DFT results

MgYCu2 (Fm-3m)
functional: DFT (PBEsol)
mean atomic volume: 17.6 A^3/atom

Ru3PdAl4 (Pmmm)
functional: r2SCAN+SOC
mean atomic volume: 13.4 A^3/atom

Zr2Nb2CoIrSi4 (C222)
functional: MACE-MPA-0 (machine-learned potential)
mean atomic volume: 16.3 A^3/atom

TaNi6Sn (P4/mmm)
functional: BEEF-vdW
mean atomic volume: 12.9 A^3/atom

Mg2Y6Ga3Si (I4mm)
functional: SevenNet-l3i5 (machine-learned potential)
mean atomic volume: 24.2 A^3/atom

ScRh2Ag (P4/mmm)
functional: DFT (PBEsol)
mean atomic volume: 15.3 A^3/atom

B7NSb6 (R3)
functional: PET-OMat-S+D3(BJ) (machine-learned potential)
mean atomic volume: 15.6 A^3/atom

15R-SiC (R3m), +0.8% biaxial strain in the (11-20) plane
functional: r2SCAN+D3(BJ)
mean atomic volume: 10.4 A^3/atom
measured: unstrained SiC (P3m1): volume = 10.33 Å³/atom (diffraction)

Mg3BN3 (P4/mmm), +2.4% uniaxial deformation along [110]
functional: DFT (r2SCAN)
mean atomic volume: 10.7 A^3/atom
measured: unstrained Mg3BN3 (P63/mmc): volume = 12.46 Å³/atom (diffraction)

In2BiSbO8 (Immm)
functional: hybrid DFT (HSE06)
mean atomic volume: 12.8 A^3/atom

CaSiN2 (I-42d)
functional: DFT-LDA
mean atomic volume: 11.6 A^3/atom
measured: CaSiN2 (Pbca): volume = 12.11 Å³/atom (150 K, diffraction)

Ca2AuCuP2 (P-6m2)
functional: PET-MAD-S 1.6 (machine-learned potential)
mean atomic volume: 19.7 A^3/atom

Ta2W2Se6TeS (Cm)
functional: r2SCAN+D3(BJ)
mean atomic volume: 21.6 A^3/atom

ZrTiPtSe6 (P3m1)
functional: rVV10
mean atomic volume: 23.6 A^3/atom

MnPd2PtO6 (Cmmm)
functional: MACE-MPA-0 (machine-learned potential)
mean atomic volume: 11.7 A^3/atom

Pd4AuSn (C2)
functional: PET-OMat-S (machine-learned potential)
mean atomic volume: 16.6 A^3/atom